DFT results

PET-OMat-S (machine-learned potential) gives Li2HgSiSe3Te in Cm a G_Hill of 14.17 GPa, a modulus of elasticity (Hill average) of 36.86 GPa, a highest Γ-point phonon frequency of the simulation cell of 406.8 1/cm, a Poisson's ratio (Hill) of 0.301, a polycrystalline longitudinal sound velocity of 3.217 km/s and a transverse sound velocity vt of the polycrystalline aggregate of 1.717 km/s.

DFT-PBEsol predicts that triclinic CsMgBeBr5 in P1, no. 1 (keeping the CsMgBeCl5 lattice) has a lowest zone-center optical phonon frequency (negative if imaginary) of 41.53 1/cm.

DFT-HSE06 gives tetragonal GaAl2N3 in I4/mmm, no. 139 (+1.6% (001) biaxial strain) a calculated Eg^dir of 4.628 eV. Experimentally, GaAl2N3 (alloy, P63mc) has a band gap of 4.87 eV (film, optical transmittance and reflectance).

PET-MAD-S 1.6 (machine-learned potential) gives tetragonal ordered Rb0.5K1.5Po in P-4m2, no. 115 a volume per atom of 50 Å³/atom.

MACE-MPA-0 (machine-learned potential) gives tetragonal Ti2Pt2NiCuAl2 in P-4m2, no. 115 (uniaxial [001] strain of -2%) a volume per atom of 14 Å³/atom.

DFT-HSE06 predicts that tetragonal WRu3 in P4/mmm, no. 123 has an electronic density of states near the Fermi level (within about 0.2 eV) of 0.633 states/eV per atom, a G_Hill of 180.3 GPa, a modulus of elasticity (Hill average) of 461.3 GPa, a Poisson's ratio (Hill) of 0.279, a polycrystalline longitudinal sound velocity of 6.364 km/s and a transverse sound velocity vt of the polycrystalline aggregate of 3.523 km/s.

DFT-PBEsol gives monoclinic NaHS in P21/m, no. 11 a calculated Eg^dir of 3.120 eV.

RPA@r²SCAN gives cubic KNaCaSn in F-43m, no. 216 a heat of formation of -0.3 eV/atom.

r²SCAN+SOC gives tetragonal Y6ZnAg in I4/mmm, no. 139 a volume per atom of 29 Å³/atom.

r²SCAN-L gives monoclinic Cs2Ti2O5 in C2/m, no. 12 a calculated VBM–CBM gap of 3.5 eV.

SevenNet-l3i5 (machine-learned potential) predicts that orthorhombic TaIrRhNi in Pmmm, no. 47 has a heat of formation of -0.5 eV/atom.

DFT-r2SCAN gives orthorhombic AgAuCuSbS4 in P222, no. 16 a heat of formation of 0.1 eV/atom.

PET-OMat-S (machine-learned potential) predicts that Sn2SeS in C2/m has a lowest zone-center optical phonon frequency (negative if imaginary) of -48.47 1/cm.

DFT-HSE06 gives tetragonal AgNi2Co3 in P4/mmm, no. 123 a calculated VBM–CBM gap of 0.0 eV.

DFT-HSE06 gives rhombohedral Ca2BiBr in R-3m, no. 166 (uniaxial [0001] strain of +1%) a mean transverse normal strain of -0.206 %.

DFT-HSE06 gives monoclinic ZnGaAlS2O2 in C2, no. 5 a volume per atom of 17 Å³/atom.

DFT-PBEsol predicts that Mg3HgO4 in P-6m2 has a volume per atom of 13 Å³/atom.

DFT-r2SCAN gives monoclinic ordered Ag2Si0.5Ge0.5Se3 in Cm, no. 8 (remark: without LO-TO splitting) a top zone-centre optical mode of 442 1/cm.

DFT-r2SCAN gives Cd2Zn2SeTe3 in P3m1 a volume per atom of 30 Å³/atom.

r²SCANh gives CuAgBr2 in P-4m2 a calculated VBM–CBM gap of 1.6 eV.

DFT-PBEsol predicts that Y3LuB4 in Cm has a heat of formation of -0.4 eV/atom.

DFT-PBEsol gives orthorhombic ordered Cs1.5Rb0.5SbF5 in Amm2, no. 38 a heat of formation of -2.6 eV/atom.

DFT-HSE06 gives rhombohedral Mg2Pb3S3Se2 in R-3m, no. 166 (+2% (10-10) biaxial strain, out-of-plane dimension fixed) a calculated VBM–CBM gap of 1.1 eV.

mBEEF gives cubic ordered MgTe0.25Se0.75 in Pm-3m, no. 221 (-1% (111) biaxial strain) a strain energy of 2.021 meV per atom and a mean in-plane stress σ∥ (positive = tensile) of -1.426 GPa.